{"formula": "AlAsSiS", "case": "Ga_Al defect in a sheet, 1 of 12 replaced", "xc": "HSE12s", "calculated max. energy gap near E_F [eV]": 2.510, "calculated highest occupied to lowest unoccupied eigenvalue gap [eV]": 2.510}
{"formula": "Ge2VF8", "sg": "#12", "case": "neutral Va_F defect (next to 1 V), 33 atoms/cell", "xc": "rVV10", "calculated max. energy gap near E_F [eV]": 1.223, "calculated highest occupied to lowest unoccupied eigenvalue gap [eV]": 0.000}
{"formula": "HgZnTe2", "sg": "P1", "xc": "evGW0@r2SCAN", "calculated max. energy gap near E_F [eV]": 0.827, "calculated highest occupied to lowest unoccupied eigenvalue gap [eV]": 0.827}
{"formula": "tetragonal BiOBr", "case": "neutral Va_Br defect, 24 atoms/cell", "xc": "HSE06+D3(BJ)", "calculated max. energy gap near E_F [eV]": 2.674, "calculated highest occupied to lowest unoccupied eigenvalue gap [eV]": 0.000, "expt.": "undoped BiOBr (P4/nmm): band gap 2.6 eV (approximate value)"}
{"formula": "Y2Sc5N7", "sg": "#71", "case": "Zr_Y defect, 1 of 4 replaced", "xc": "DFT-r2SCAN", "calculated max. energy gap near E_F [eV]": 0.364, "calculated highest occupied to lowest unoccupied eigenvalue gap [eV]": 0.000}
{"formula": "Cs3RbK2Sb2", "sg": "P3m1", "case": "Ca substituting for K (site 1 of 2), 1 in 8", "xc": "DFT-HSE06", "calculated max. energy gap near E_F [eV]": 0.271, "largest atomic spin magnetic moment [μB]": 0.056}
{"formula": "BiSBr", "sg": "#11", "case": "neutral Va_Bi defect, 24 atoms/cell", "xc": "TASK", "calculated max. energy gap near E_F [eV]": 1.062, "calculated highest occupied to lowest unoccupied eigenvalue gap [eV]": 0.724, "expt.": "undoped BiSBr (Pnma): band gap 1.95 eV (experimental value quoted from Springer Materials)"}
{"formula": "β-NaFeO2-type ZnGeN2", "case": "vanadium substituting for Ge, 1 of 8 replaced", "xc": "DFT-HSE06", "remark": "doubtful", "calculated max. energy gap near E_F [eV]": 2.516, "expt.": "undoped ZnGeN2 (Pna21): band gap 3.2 eV"}
{"formula": "epsilon-indium monoselenide", "case": "rhenium-on-selenium substitution (site 1 of 2), 1 in every 16 substituted", "xc": "DFT-HSE06", "calculated max. energy gap near E_F [eV]": 0.721, "calculated highest occupied to lowest unoccupied eigenvalue gap [eV]": 0.721, "total magnetic moment per cell [μB]": 3, "largest atomic spin magnetic moment [μB]": 2.593, "expt.": "undoped InSe (P-6m2): band gap 1.31 eV (4 K, near-band-edge photoluminescence peak)"}
{"formula": "Ba3Sc2Cu2O5S2", "sg": "#139", "case": "Pd_Cu defect, 1 of 4 replaced", "xc": "HSEsol", "calculated max. energy gap near E_F [eV]": 2.564, "calculated highest occupied to lowest unoccupied eigenvalue gap [eV]": 0.000, "expt.": "undoped Ba3Sc2Cu2O5S2 (I4/mmm): band gap 3.27 eV (powder, diffuse reflectance)"}
{"formula": "RhTeBr", "case": "sheet", "xc": "HISS", "calculated max. energy gap near E_F [eV]": 1.774, "calculated highest occupied to lowest unoccupied eigenvalue gap [eV]": 1.774}
{"formula": "hexagonal Ge2Bi2Te5", "sg": "#164", "xc": "rev-vdW-DF2", "calculated max. energy gap near E_F [eV]": 0.540, "calculated highest occupied to lowest unoccupied eigenvalue gap [eV]": 0.540}